We ran PET-MAD-S 1.6 (machine-learned potential) on SiGe2P4 (P21/m) and found that its energy of formation is 0.19 eV/atom.

We ran HSE06@PBE on Ba3O2Se (I4/mmm) and found that its calculated smallest direct gap is 2.706 eV.

We ran PBEsol on InLiO₂ (I4₁/amd) (ε_[001] = -2%, uniaxial) and found that its lowest optical phonon at the zone centre (negative if imaginary) is 140.1 cm⁻¹.

We ran PBE+D3(BJ) on PtTe₄V (P2/m) (+3% equibiaxial strain in (100), other strain components zero) and found that its calculated band gap is 0.00 eV.

We ran PBE on Ti2N (R-3m) and found that its volume is 12.6 Å³/atom. In the lab, Ti2N (I41/amd) shows a volume of 12.58 Å³/atom (diffraction).

When PdPtS₂ (P3̄m1) is calculated with PBE, the density of states within about 0.2 eV of the Fermi level is 0.426 states/eV per atom and the mean Fermi velocity is 3.912 10⁵ m/s.

When orthorhombic NiGe (Pnma) is calculated with PBE, the volume is 13.9 Å³/atom. Measurements on NiGe (Pnma) find a volume of 13.40 Å³/atom (diffraction).

When AsGa₃P₂ (C222₁) is calculated with MACE-MPA-0 (machine-learned potential), the energy relative to the I-4m2 order is -7.030 meV/atom.

When O₆PbSrTi₂ (I4̄2m) is calculated with r2SCAN, the calculated smallest direct gap is 2.362 eV.

When Se₅Ta₂Te₃W₂ (P3m1) (biaxially strained by -1.5% in the (0001) plane) is calculated with r2SCAN (remark: doubtful: the average over energy may be far from the value at the Fermi level itself, and can even change the other way), the density of states within about 0.4 eV of the Fermi level is 0.433 states/eV per atom.

We ran PET-OMat-S (machine-learned potential) on TaWRu6 (P4/mmm) and found that its bulk modulus is 276 GPa.

We ran PBE on PbGeSiN4 (Pm) (on the lattice of SnGeSiN4) (remark: doubtful) and found that its hole mass (harmonic mean over directions) is 1.360 m_e.

When AsNSr₃ (Pnma) is calculated with PET-OMat-S (machine-learned potential), the volume is 26.9 Å³/atom.

We ran WC on natroxalate (CNaO₂) (+1% axial strain along [010] at fixed cross-section) (remark: doubtful) and found that its hole mass (harmonic mean over directions) is 5.715 m_e.

We ran PBE on Ba3SrNb2O9 (P63/mmc) (at 2 GPa) (remark: doubtful) and found that its mean electron mass is 1.55 m_e.

We ran PET-OMat-S (machine-learned potential) on O₅TiW (Pmc2₁) and found that its shear modulus (Hill average) is 11.37 GPa, its Young's modulus (Hill average) is 28.71 GPa, its Poisson's ratio (Hill average) is 0.263, its longitudinal speed of sound in a polycrystal is 2.832 km/s, its transverse speed of sound in a polycrystal is 1.607 km/s and its elastic Debye temperature is 207.7 K.

We ran mBJ on AgAsHgS₃ (Cc) (biaxially strained by +1% in the (001) plane) and found that its calculated band gap is 1.78 eV. When unstrained AgAsHgS3 (Cc) is measured, the optical gap is 1.9 eV (at an unstated temperature).

When Ti2CN (R-3m) (+2.25% shear strain between [0001] and [11-20]) is calculated with r2SCAN, the density of states within about 0.2 eV of the Fermi level is 0.321 states/eV per atom, the mean Fermi velocity is 6.157 10⁵ m/s, the energy relative to the unstrained cell is 3.376 meV/atom and the shear stress is 4.795 GPa.

When K₂O₆TaV (P4/mmm) is calculated with PET-MAD-S 1.6 (machine-learned potential) (remark: without LO-TO splitting), the top optical phonon is 755 cm-1.

When BePbSTe (R3m) is calculated with HSE06, the calculated band gap is 0.00 eV.

When HfO₈SiZr₂ (R3̄m) is calculated with PBEsol, the calculated band gap is 2.34 eV.

We ran PBEsol on As₃In₄P (P4̄3m) (ε_[111] = -0.8%, uniaxial) (remark: without LO-TO splitting) and found that its top optical phonon is 295 cm-1.

We ran Stillinger-Weber (force field) on Cd2HgTe3 (Imm2) and found that its bulk modulus is 43 GPa.

We ran PET-MAD-S 1.6 (machine-learned potential) on nitratine (NNaO₃) (ε_[112̄0] = +1%, uniaxial) and found that its volume is 12.2 Å³/atom. As measured, unstrained NNaO3 (R-3c) has a volume of 12.28 Å³/atom (diffraction).